{"compound": "HfSn3S8", "system": "sheet", "method": "DFT-LDA", "IP [eV]": 6.8}
{"compound": "alpha-cristobalite-like CO2", "space_group": "P41212", "system": "(100) surface, 9.9 Å film", "method": "DFT-LDA", "IP [eV]": 8.5}
{"compound": "NaBiS2", "space_group": "R-3m", "system": "(11-20) surface, 6.0 Å film", "method": "WC", "IP [eV]": 4.5}
{"compound": "(11-20)-oriented Ga2O3 surface", "space_group": "R-3, #148", "system": "5.1 Å slab", "method": "PBE+D3", "IP [eV]": 7.2}
{"compound": "(110)-oriented chalcopyrite AgAlS2 surface", "system": "4.0 Å slab", "method": "HSE", "IP [eV]": 7.0}
{"compound": "(11-20)-oriented NaYAsBr surface", "space_group": "R3m, #160", "system": "16.5 Å slab", "method": "r2SCAN+rVV10", "IP [eV]": 4.4}
{"compound": "CaI2", "space_group": "Pnnm", "system": "(001) surface, 11.4 Å film", "method": "HSE06@PBE", "IP [eV]": 6.6}
{"compound": "molybdomenite (PbSeO3)", "system": "2D slab, 1 monolayer", "method": "DFT-LDA", "IP [eV]": 6.0}
{"compound": "3R-WS2", "space_group": "R3m, #160", "system": "2D slab, layer count 4", "method": "PBE+D3(BJ)", "remark": "doubtful", "IP [eV]": 4.9, "experiment": "WS2 (R3m): ionisation energy 5.74 eV (film, 1 layer)"}
{"compound": "WSeTe", "space_group": "P63mc, #186", "system": "2D slab, layer count 4", "method": "r²SCAN", "remark": "doubtful", "IP [eV]": 5.5}
{"compound": "(11-20)-oriented wurtzite AlN surface", "space_group": "P63mc, #186", "system": "6.2 Å slab", "method": "GGA-PBE", "IP [eV]": 5.8, "experiment": "AlN (P63mc): ionisation energy 9.5 eV (air-exposed epitaxial film, unchanged after sputter and anneal, synchrotron ARUPS)"}
{"compound": "(0001)-oriented Sc2O3 surface", "space_group": "R-3c, #167", "system": "7.1 Å slab", "method": "GGA-PBE", "IP [eV]": 8.5}
{"compound": "(010)-oriented GeSc2SeTe3 surface", "space_group": "Imm2, #44", "system": "5.8 Å slab", "method": "r²SCAN", "IP [eV]": 4.8}
{"compound": "(11-20)-oriented GaAl2As3 surface", "space_group": "P3m1, #156", "system": "6.0 Å slab", "method": "DFT-LDA", "IP [eV]": 5.3}
{"compound": "CdTeMoO6", "space_group": "P-421m, #113", "system": "2D slab, 1 monolayer", "method": "rev-vdW-DF2", "IP [eV]": 8.2}
{"compound": "(10-10)-oriented 2H-SiC surface", "space_group": "P63mc, #186", "system": "8.0-Å-thick slab passivated with hydrogen", "method": "r²SCAN", "IP [eV]": 5.2}
{"compound": "(100)-oriented Ga2Al3Sb5 surface", "space_group": "C2, #5", "system": "14.6 Å slab", "method": "GGA-PBEsol", "IP [eV]": 4.6}
{"compound": "(11-20)-oriented ferroelectric LiNbO3 surface", "space_group": "R3c, #161", "system": "7.7 Å slab", "method": "GGA-PBE", "IP [eV]": 7.0}
{"compound": "(110)-oriented KNaH2 surface", "space_group": "P4/mmm, #123", "system": "7.7 Å slab", "method": "rSCAN", "IP [eV]": 3.9}
{"compound": "GaAl4P3As2", "space_group": "Imm2", "system": "(100) surface, 4.0 Å film", "method": "GGA-PBE", "IP [eV]": 5.8}
{"compound": "Ga2AlAsSb2", "space_group": "Imm2", "system": "(100) surface, 8.6 Å film", "method": "r²SCAN", "IP [eV]": 4.9}
{"compound": "Ni2Cl3Br", "space_group": "C2/m, #12", "system": "2D slab, layer count 2", "method": "GGA-PBE", "IP [eV]": 6.4}
{"compound": "Ga3Al2P4As", "space_group": "R3m", "system": "(11-20) surface, 3.9 Å film", "method": "r2SCAN+D3(BJ)-ATM", "IP [eV]": 5.9}
{"compound": "InGaN2", "space_group": "Pmc21", "system": "(010) surface, 11.7 Å film", "method": "GGA-PBEsol", "IP [eV]": 5.2}